Q: What does HISS give for hexagonal Sc₃Ir₂NiSn₃ (P6̄2m, no. 189)?
A: The bulk modulus is 148 GPa.

Q: What does PBEsol give for rhombohedral Fe₄Ni (R3̄m, no. 166) (remark: doubtful)?
A: The bulk modulus is 210 GPa.
In experiments on Fe0.8Ni0.2 (alloy, ε (hcp), P63/mmc), the bulk modulus is 171.8 GPa (high-pressure phase, extrapolated to zero pressure, diamond-anvil XRD).

Task: estimate the PET-OMat-S (machine-learned potential) result for orthorhombic Co₄CN (Fdd2, no. 43).
Answer: bulk modulus 244 GPa

Q: What does optB88-vdW give for monoclinic HfTiTe₄ (P2/m, no. 10)?
A: The bulk modulus is 30 GPa.

Q: What does SevenNet-l3i5 (machine-learned potential) give for orthorhombic CsZnCd₃PAs₂ (Fmmm, no. 69)?
A: The bulk modulus is 26 GPa.

Q: What does PET-OMat-S (machine-learned potential) give for rhombohedral Be₆NiZn (R3̄m, no. 166)?
A: The bulk modulus is 130 GPa.

Task: estimate the PBEsol result for rhombohedral La₂O₃ (R3̄c, no. 167).
Answer: bulk modulus 107 GPa
Experimentally, La2O3 (P-3m1) has a bulk modulus of 113 GPa (powder, high-pressure equation of state).

Q: What does SevenNet-l3i5 (machine-learned potential) give for tetragonal Ba₂Sr₂P₂O (I4/mmm, no. 139)?
A: The bulk modulus is 45 GPa.

Task: estimate the PBEsol result for Nb2Pt (I4/mcm).
Answer: bulk modulus 228 GPa

Q: What does MACE-MPA-0 (machine-learned potential) give for orthorhombic AuCu₂Zn (Pmm2, no. 25)?
A: The bulk modulus is 121 GPa.

Task: estimate the PET-OMat-S (machine-learned potential) result for ZrTi4Ir (C2/m).
Answer: bulk modulus 122 GPa

Task: estimate the SevenNet-l3i5 (machine-learned potential) result for Cr2Pd2AgAu3 (Fmmm).
Answer: bulk modulus 134 GPa

Task: estimate the MACE-MPA-0 (machine-learned potential) result for CaAu2AgAl2 (P-3m1).
Answer: bulk modulus 65 GPa

Q: What does PET-MAD-S 1.6 (machine-learned potential) give for monoclinic YBiMo₂N₆ (C2/c, no. 15)?
A: The bulk modulus is 69 GPa.

Task: estimate the PBEsol result for tetragonal TiNb₃Ni₄ (I4mm, no. 107).
Answer: bulk modulus 199 GPa

Q: What does EAM (force field) give for FePt2Ni2 (R3m)?
A: The bulk modulus is 184 GPa.